First-principles data

r2SCAN+rVV10 predicts that Ca3SbI3 (I4132, cubic) has a computed Eg (direct) of 1.90 eV.
DFT-HSE06 gives BaMg5Sb4 (P-3m1, trigonal) a computed Eg (direct) of 1.68 eV.
DFT-HSE06 predicts that Ca5As4P4 (C2/m, monoclinic) has a computed Eg (direct) of 1.72 eV and a computed Eg^SOC of 1.67 eV.
r2SCAN+rVV10 predicts that BaZrN2 (P4/nmm, tetragonal) has a computed Eg (direct) of 1.43 eV. Measurements on BaZrN2 (P4/nmm) find a smallest direct gap of 1.99 eV (298 K, diffuse reflectance).